Within SCAN, a sheet of GaSe (+1.5% biaxial strain in its plane) is found to have a ΔE vs. the undeformed cell of 4.804 meV atom⁻¹ and an average in-plane stress (tensile positive) of 1.698 N/m.
Within DFT (PBE), w-BN (space group P6₃mc) is found to have an elastic stiffness c33 of 1008 GPa, an elastic stiffness c44 of 330.0 GPa, a Voigt-Reuss-Hill Poisson ratio ν_VRH of 0.117, a Vickers hardness H_V from an empirical formula of 57.66 GPa, a longitudinal acoustic velocity (polycrystalline average) of 15.97 km s⁻¹ and an isotropic aggregate V_S of 10.52 km s⁻¹. Experiment gives it a Knoop hardness of 3400 kgf/mm² (wurtzite), a longitudinal speed of sound of 16000 m/s (wurtzite, orientational average, inelastic X-ray scattering) and a transverse speed of sound of 11.45 km/s (wurtzite, orientational average, inelastic X-ray scattering). Experiment gives BN (cubic, F-43m) a Poisson's ratio of 0.12.
Within HSE06@PBE, CdHgS2 (space group P3m1) is found to have a calculated band gap E_g of 1.13 eV.
Within HSEsol, BaSrTiPbO₆ (space group Pmm2) (+2.4% biaxial strain in (001), no Poisson relaxation) is found to have a calculated band gap E_g of 2.25 eV.
Within DFT (PBE), theta-TaN (space group P-6m2) (+3.6% uniaxial strain along [0001], other dimensions held) is found to have a softest optical mode frequency at q = 0 (negative if unstable) of 456.1 cm-1.
InGaP2 (space group P-4m2) (on the lattice of InGaAs2) was studied in DFT (PBE), where its average nearest-neighbor distance ⟨d_NN⟩ equals 2.555 Å and its ⟨d⟩ from the P site to its 4 NNs equals 2.588 Å.
Within GFN1-xTB (tight binding), CuI (space group R3m) is found to have a V/N of 29.7 Å³ per atom. Experimentally, CuI (F-43m) has a volume of 29.08 Å³/atom (diffraction).
Pb₂OS (space group P-4m2) was studied in rev-vdW-DF2, where its calculated band gap E_g equals 0.17 eV.
BAs (space group P6₃mc) (in the BP lattice) was studied in revPBE+D3(BJ), where its softest optical mode frequency at q = 0 (negative if unstable) equals 119.7 cm-1.
ordered NbAs₀.₅P₀.₅ (space group Imm2) (biaxial ε_∥ = -0.5%, (001) plane) was studied in DFT (PBEsol) (remark: doubtful), where its average DOS within approximately ±0.2 eV of the Fermi level equals 0.188 states/eV per atom.
Within RPBE, InGa₆Sb₇ (space group R3m) is found to have a calculated band gap E_g of 0.00 eV.
ordered Ge₀.₅Si₀.₅O₂ (space group Pmn2₁) (strained +3% in shear between [001] and [100]) was studied in HSE06@PBE, where its calculated smallest valence-to-conduction band gap at the same k-point equals 4.865 eV.